Calculated properties

Task: estimate the hybrid DFT (HSE06) result for RbCuHfSe3 (P21/m).
Answer: computed band gap 1.16 eV
Experimentally, RbCuHfSe3 (Cmcm) has a band gap of 1.2 eV (powder, diffuse reflectance).

Task: estimate the hybrid DFT (HSE06) result for Sr3Mo2O9 (C2/c).
Answer: computed band gap 4.03 eV

Q: What does DFT (r2SCAN) give for Mn4Fe2Ga3 (I4/mmm)?
A: The largest atomic moment is 3.61 μB, the magnetisation is 0.44 T, the size of the spin polarisation at Fermi level is 11 % and the lead of parallel spins over the best other order is -7 meV per magnetic atom.

Q: What does DFT (r2SCAN) give for OsIr3 (Pm-3m)?
A: The root-mean-square Fermi velocity is 7.61 10⁵ m/s, the plasma frequency along a is 9.44 eV, the plasma frequency along b is 9.44 eV and the plasma frequency along c is 9.44 eV.

Q: What does DFT (r2SCAN) give for Y2SiSe (Cmcm)?
A: The net moment is 0.00 μB/atom.

Q: What does DFT (r2SCAN) give for BaP3 (C2/m)?
A: The computed band gap is 0.14 eV.

Task: estimate the linear response in r2SCAN result for Tc2Ge (I4/mmm).
Answer: electron-phonon coupling λ in r2SCAN 0.57

Task: estimate the Boltzmann equation in r2SCAN+rVV10, with As's mass set to 121.8 result for chalcopyrite MgSnAs2 (temperature: 300, mass of: As, mass: 121.8).
Answer: mean lattice thermal conductivity at 300 K by the Boltzmann equation in r2SCAN, with one element's mass changed 13.67 W/(m K), lattice thermal conductivity in its best direction at 300 K by the Boltzmann equation in r2SCAN, with one element's mass changed 14.35 W/(m K), lattice thermal conductivity in its worst direction at 300 K by the Boltzmann equation in r2SCAN, with one element's mass changed 13.34 W/(m K), ratio of the best direction's lattice thermal conductivity to the worst's at 300 K by the Boltzmann equation in r2SCAN, with one element's mass changed 1.08, mean lattice thermal conductivity with one isotope of each element at 300 K by the Boltzmann equation in r2SCAN, with one element's mass changed 13.87 W/(m K) and mean width of the phonons, as a share of their frequency, at 300 K by the Boltzmann equation in r2SCAN, with one element's mass changed 0.75 %